## inverse spinel magnesium indium oxide in Imma, indium-site lead (Pb<sub>In</sub>) (6-fold site), 1 in 8
HSE06 results
computed width of the largest electronic gap close to E<sub>F</sub>: 1.953 eV
computed HOMO-LUMO gap: 0.000 eV

## 4H-ZnS in P63mc, C substituting for S (site 1 of 2), 1 in 16
B3PW91 results
computed width of the largest electronic gap close to E<sub>F</sub>: 2.095 eV
computed HOMO-LUMO gap: 0.000 eV
largest atomic spin magnetic moment: 0.630 μB
experimental value: undoped ZnS (4H, P63mc): band gap 3.85 eV

## hexagonal silver aluminate in P6<sub>3</sub>/mmc, aluminum-site niobium (Nb<sub>Al</sub>), 1 in 8
r2SCAN results
computed width of the largest electronic gap close to E<sub>F</sub>: 0.710 eV
computed HOMO-LUMO gap: 0.655 eV
experimental value: undoped AgAlO2 (β, cristobalite type): band gap 2.95 eV

## Ba2BiTaO6 in R-3, Se substituting for Bi, 1 in 4
PBEsol results
computed width of the largest electronic gap close to E<sub>F</sub>: 2.307 eV
computed HOMO-LUMO gap: 0.000 eV
experimental value: Ba2BiTaO6 (R-3): band gap 3.2 eV (film, 40 nm, optical absorption)

## argyrodite Li<sub>6</sub>PO<sub>5</sub>Br
TASK results
computed width of the largest electronic gap close to E<sub>F</sub>: 8.195 eV
computed HOMO-LUMO gap: 8.195 eV

## trigonal Hf<sub>4</sub>S<sub>3</sub>Se<sub>5</sub> in P3m1
M05-2X results
computed width of the largest electronic gap close to E<sub>F</sub>: 3.515 eV
computed HOMO-LUMO gap: 3.515 eV

## InGa7Se6S2 in P3m1
HSE06+D3(BJ) results
computed width of the largest electronic gap close to E<sub>F</sub>: 1.767 eV
computed HOMO-LUMO gap: 1.767 eV

## orthorhombic CdBa<sub>2</sub>Sb<sub>2</sub> in Ibam
HSE06 results
computed width of the largest electronic gap close to E<sub>F</sub>: 0.775 eV
computed HOMO-LUMO gap: 0.775 eV

## orthorhombic AlGaScN<sub>3</sub> in Cmc2<sub>1</sub>, neutral gallium-on-scandium antisite defect (Ga<sub>Sc</sub>), 24-atom cell
LAK results
computed width of the largest electronic gap close to E<sub>F</sub>: 3.554 eV
computed HOMO-LUMO gap: 3.554 eV

## Si2CN4 in Aea2, Ir substituting for Si, 25% Ir
B1WC results
computed width of the largest electronic gap close to E<sub>F</sub>: 2.015 eV
computed HOMO-LUMO gap: 1.163 eV
total spin moment m<sub>s</sub> of the cell: 1 μB
largest atomic spin magnetic moment: 0.515 μB

## 3R delafossite CuYO<sub>2</sub>, oxygen-site sulfur (S<sub>O</sub>), 1 in 26
HSE06 results
computed width of the largest electronic gap close to E<sub>F</sub>: 3.941 eV
computed HOMO-LUMO gap: 3.941 eV
experimental value: undoped CuYO2 (phase not stated): optical gap 3.5 eV

## triclinic Sn<sub>3</sub>PO<sub>4</sub>F<sub>3</sub> in P1, oxygen-site nitrogen (N<sub>O</sub>) (1-fold site), 1 in 12
HSE06 results
computed width of the largest electronic gap close to E<sub>F</sub>: 2.664 eV
computed HOMO-LUMO gap: 1.705 eV
total spin moment m<sub>s</sub> of the cell: 1 μB
largest atomic spin magnetic moment: 0.173 μB
experimental value: undoped Sn3PO4F3 (R3): band gap 4.31 eV (powder, 295 K, diffuse reflectance)

## orthorhombic CdMgSSe in Pmc2<sub>1</sub>, sulfur-site bismuth (Bi<sub>S</sub>), 1 in 8
BLYP+D3(BJ) results
computed width of the largest electronic gap close to E<sub>F</sub>: 0.704 eV
computed HOMO-LUMO gap: 0.190 eV

## tetragonal Zn<sub>2</sub>GeSiP<sub>4</sub> in I-4, silicon-site tin (Sn<sub>Si</sub>), 1 in 4
HSE06 results
computed width of the largest electronic gap close to E<sub>F</sub>: 1.927 eV
computed HOMO-LUMO gap: 1.927 eV

## Cu2CdSiS4 in Pmn21, Pt substituting for Si, 1 in 4
r2SCAN results
computed width of the largest electronic gap close to E<sub>F</sub>: 0.849 eV
computed HOMO-LUMO gap: 0.066 eV
experimental value: undoped Cu2CdSiS4 (orthorhombic, Pmn21): band gap 2.45 eV

## monoclinic ZnBe<sub>2</sub>Te<sub>3</sub> in Cc, zinc-site copper (Cu<sub>Zn</sub>), 1 in 6
HSE06 results
computed width of the largest electronic gap close to E<sub>F</sub>: 2.582 eV
computed HOMO-LUMO gap: 0.000 eV

## calcium metagermanate perovskite in Pnma, germanium-site zinc (Zn<sub>Ge</sub>), 1 in 8
DD-r²SCANH results
computed width of the largest electronic gap close to E<sub>F</sub>: 3.843 eV
computed HOMO-LUMO gap: 1.019 eV
total spin moment m<sub>s</sub> of the cell: 2 μB
largest atomic spin magnetic moment: 0.238 μB

## Ba3SiO5 in I4/mcm, Ge substituting for O (next to 6 Ba), 1 in 20
GW (G0W0@r²SCAN) results
remark: doubtful
computed width of the largest electronic gap close to E<sub>F</sub>: 1.533 eV
computed HOMO-LUMO gap: 1.533 eV

## chalcopyrite-type CuPN<sub>2</sub>, phosphorus-site rhenium (Re<sub>P</sub>), 1 in 10
HSEsol results
computed width of the largest electronic gap close to E<sub>F</sub>: 1.359 eV
computed HOMO-LUMO gap: 1.359 eV

## hexagonal LaHBr<sub>2</sub> in P6<sub>3</sub>/mmc, neutral missing lanthanum atom (v<sub>La</sub>), 32-atom cell
r²SCAN+D3(BJ) results
computed width of the largest electronic gap close to E<sub>F</sub>: 1.564 eV
computed HOMO-LUMO gap: 1.564 eV

## rhombohedral GaIn<sub>3</sub>P<sub>4</sub> in R3m, neutral missing gallium atom (v<sub>Ga</sub>) (site 1 of 2), 48-atom cell
HSE06 results
computed width of the largest electronic gap close to E<sub>F</sub>: 0.720 eV
computed HOMO-LUMO gap: 0.000 eV
experimental value: In0.75Ga0.25P (P63mc): band gap 1.6 eV (nanostructure, 10 K, photoluminescence assigned to band-to-band emission)

## AlCoCl<sub>6</sub>, 2D sheet
r2SCAN results
computed width of the largest electronic gap close to E<sub>F</sub>: 2.051 eV
computed HOMO-LUMO gap: 2.051 eV

## defect stannite zinc gallium selenide
HSE06 results
computed width of the largest electronic gap close to E<sub>F</sub>: 2.088 eV
computed HOMO-LUMO gap: 2.088 eV
experimental value: band gap 2.44 eV (defective stannite, single crystal, 0 K, temperature-dependent optical absorption)

## rhombohedral bismuth selenide, bismuth-site titanium (Ti<sub>Bi</sub>), 1 in 14
RS-DDH results
remark: doubtful: the step to a band edge, which was taken from another method's bands, may not hold here
computed width of the largest electronic gap close to E<sub>F</sub>: 0.690 eV
experimental value: undoped Bi2Se3 (trigonal layered, R-3m): band gap 0.2 eV (optical measurement)